Simulation summary

Compound, Symmetry, measured, Method, Result
CoP3, Im-3, -, PBE+D3, G (polycrystalline average) 123 GPa; E_iso 295 GPa; polycrystalline Poisson's ratio ν 0.199; C11 339 GPa; C12 74.8 GPa; C13 74.8 GPa
Eu2ZnGe2OS6, P-421m, "a = 9.397, c = 6.159 Å (powder XRD)", rev-vdW-DF2, unit-cell parameter a 9.343 angstrom; cell parameter along the c axis 6.107 angstrom
CaB4O7, P21/c, -, r2SCAN+D4, unit-cell parameter a 7.782 angstrom; b lattice parameter 9.874 angstrom; cell parameter along the c axis 14.373 angstrom; angle β between lattice vectors a and c 121.55 °
zinc-blende CuF, -, -, HSE06+D3, formation energy from the elements -0.9 eV atom⁻¹
Fe2Mo3O8, P63mc, -, vdW-DF-cx, formation energy from the elements -1.7 eV atom⁻¹
CrB-type YSi, -, formation enthalpy -135 kJ/mol (298 K), DFT (PBE), formation energy from the elements -0.9 eV atom⁻¹
hcp Tb, P63/mmc, "bulk modulus 39.9 GPa (298 K, isothermal)", DFT-LDA, bulk modulus B_0 46 GPa
cubic SrCl2, -, "shear modulus 14.34 GPa (fluorite, 300 K, Hill average of single-crystal constants, pulse ultrasonic elastic constants), Poisson's ratio 0.313 (fluorite, single crystal, 300 K, isotropic Hill average from single-crystal elastic constants, ultrasonic pulse), C11 70.2 GPa (195 K, ultrasonic pulse echo), C12 17.3 GPa (195 K, ultrasonic pulse echo)", vdW-DF2, G (polycrystalline average) 13.3 GPa; E_iso 35.4 GPa; polycrystalline Poisson's ratio ν 0.333; C11 68.9 GPa; C12 18.7 GPa; C13 18.7 GPa